DFT results

We ran DFT (PBE) on a neutral aluminum-on-antimony antisite in InAlSbBi in R3m (supercell of 28 atoms) and found that its average outward movement of the atoms coordinating the defect site is -0.123 Å and its maximum host-atom displacement Δr_max is 0.171 Å.
When the PtPdSi2 (100) surface in Pmn2_1 (3.6 Å thick layer) is calculated with DFT (PBE), the electronic DOS in a window of about ±0.2 eV centered on the Fermi energy is 0.626 states/eV per atom.
When a neutral H interstitial in MoIr in R-3m (32-atom cell) is calculated with DFT (PBE), the electronic DOS in a window of about ±0.4 eV centered on the Fermi energy is 0.801 states/eV per atom.
We ran PBE0@PBE on the GeSiO4 (010) surface in Cmmm (12.3 Å thick layer) and found that its computed band gap Eg is 4.99 eV.
We ran r²SCAN+rVV10 on the TaSiAs (100) surface in P4/nmm (5.2 Å thick layer) and found that its electronic DOS in a window of about ±0.2 eV centered on the Fermi energy is 0.771 states/eV per atom.
When the LaIrP (110) surface in I4_1md (8.7 Å thick layer) is calculated with DFT (r2SCAN), the ⟨dNN⟩ is 2.541 Å, the slab thickness between the outermost nuclei is 7.149 Å and the shortest interatomic contact is 2.256 Å.
We ran DFT (PBE) on a neutral oxygen vacancy (site 4 of 4) in hafnium titanate (HfTiO4) in P2_1 (24-atom cell, chemical potentials of the pure elements) (remark: doubtful: it includes the strain energy of another functional's geometry) and found that its ΔEf is 5.38 eV.
When titanium replacing niobium (site 1 of 2) in NaLiNb2O6 in R3 (25% Ti substitution) is calculated with DFT (r2SCAN), the total spin moment ms of the cell is 1 μB and the maximum spin magnetic moment on a single atom is 0.172 μB.
We ran DFT (PBE) on Mn substituting for Cu in AgCuS in Cmcm (under +1.5% of biaxial strain in the (001) plane, 1 in 8) and found that its energy of substitution is 0.28 eV.
We ran DFT (PBE) on a (110) film of PtAl (about 13 Å thick, with Mn for the outermost Al) and found that its magnetization M is 0.72 μ_B/atom.
We ran PET-OMat-S (machine-learned potential) on orthorhombic manganese monophosphide and found that its volume is 12.1 Å3/atom. As measured, it has a volume of 12.34 Å³/atom (diffraction).
We ran DFT (PBEsol) on a neutral sodium vacancy in NaBi3 in P6_3/mmc (supercell of 24 atoms) and found that its electronic DOS in a window of about ±0.4 eV centered on the Fermi energy is 0.414 states/eV per atom.
We ran PET-OMAD-S (machine-learned potential) on AlIn2GaN4 in Cm and found that its volume is 13.1 Å3/atom.
When GeSi2N4 in P2_1/m is calculated with PET-MAD-S 1.6+D3(BJ) (machine-learned potential), the volume is 10.9 Å3/atom.
We ran DFT (PBEsol) on HgZnSe2O8 in Pm and found that its average bond length from Se to its 4 closest atoms is 1.666 Å.
We ran PET-OMAD-S+D3(BJ) (machine-learned potential) on Sn2PtS2Se4 in Cm and found that its softest optical mode frequency at q = 0 (negative if unstable) is 63.02 1/cm.